First-principles data

Task: estimate the r²SCAN+U result for Ti8RhGa7F48 [P-1, No. 2].
Answer: mean atomic volume 12.5 Å^3/atom

Q: What does r²SCAN+rVV10 give for ordered W0.875Mo0.125Se2 [P-6m2, No. 187]?
A: The mean atomic volume is 20.7 Å^3/atom.

Task: estimate the DFT-r2SCAN result for La2Ni2Cd [Cmmm].
Answer: mean atomic volume 23.0 Å^3/atom

Task: estimate the DFT-r2SCAN result for Al15Ir24La8Si [Cmm2, No. 35].
Answer: mean atomic volume 17.5 Å^3/atom

Q: What does HSE06+D3 give for Bi2Se3 [R-3m, No. 166]?
A: The mean atomic volume is 27.3 Å^3/atom.
In the lab, Bi2Se3 (R-3m) shows a volume of 28.38 Å³/atom (diffraction).

Q: What does DFT-r2SCAN give for PdIr7Co24Sc16 [C2/m, No. 12]?
A: The mean atomic volume is 14.4 Å^3/atom.

Q: What does DFT-r2SCAN give for InNi2Sc6 [Immm, No. 71]?
A: The mean atomic volume is 20.5 Å^3/atom.

Task: estimate the DFT-HSE06 result for Ge2N3H [Cmc21].
Answer: mean atomic volume 11.7 Å^3/atom

Q: What does DFT-HSE06 give for Bi3SbO7 [P-1]?
A: The mean atomic volume is 15.1 Å^3/atom.
Measurements on it find a volume of 14.88 Å³/atom (diffraction).

Q: What does DFT-r2SCAN give for Ga4CdSb4Te [R3m, No. 160]?
A: The mean atomic volume is 30.0 Å^3/atom.

Q: What does DFT-HSE06 give for InLiF4 [Pbcn, No. 60]?
A: The mean atomic volume is 11.8 Å^3/atom.
When it is measured, the volume is 11.54 Å³/atom (diffraction).

Task: estimate the DFT-r2SCAN result for MgBaO2 [Cmcm, No. 63].
Answer: mean atomic volume 15.7 Å^3/atom

Task: estimate the DFT-r2SCAN result for Sr3Pb2MgO8 [Pm].
Answer: mean atomic volume 14.9 Å^3/atom

Q: What does DFT-r2SCAN give for PtPd3Se4 [P42/m, No. 84]?
A: The mean atomic volume is 20.1 Å^3/atom.

Task: estimate the DFT-r2SCAN result for Gd2SiI2 [P-3m1, No. 164].
Answer: mean atomic volume 34.6 Å^3/atom

Q: What does DFT-r2SCAN give for Ni5Al6 [P-3m1]?
A: The mean atomic volume is 12.6 Å^3/atom.

Task: estimate the r²SCAN+D4 result for SbAsSe3 [Pnma, No. 62].
Answer: mean atomic volume 26.0 Å^3/atom

Task: estimate the r²SCAN+rVV10 result for eulytine (Bi4Si3O12).
Answer: mean atomic volume 14.1 Å^3/atom
In experiments on Bi4Si3O12 (I-43d), the volume is 14.38 Å³/atom (diffraction).

Q: What does DFT-r2SCAN give for RhRuO4 [Cmmm]?
A: The mean atomic volume is 10.4 Å^3/atom.

Task: estimate the r²SCAN+rVV10 result for Ir3OsLu2 [P63/mmc, No. 194].
Answer: mean atomic volume 17.1 Å^3/atom

Q: What does DFT-r2SCAN give for AuScSi [P-6m2, No. 187]?
A: The mean atomic volume is 17.7 Å^3/atom.
Measurements on it find a volume of 17.42 Å³/atom (diffraction).

Task: estimate the DFT-r2SCAN result for monoclinic MoRb2O4.
Answer: mean atomic volume 20.2 Å^3/atom
When it is measured, the volume is 20.24 Å³/atom (diffraction).

Q: What does DFT-r2SCAN give for AlIrU [P-62m, No. 189]?
A: The mean atomic volume is 19.0 Å^3/atom.

Q: What does DFT-r2SCAN give for Bi2TmO4Br [P4/mmm, No. 123]?
A: The mean atomic volume is 17.1 Å^3/atom.
When it is measured, the volume is 16.95 Å³/atom (diffraction).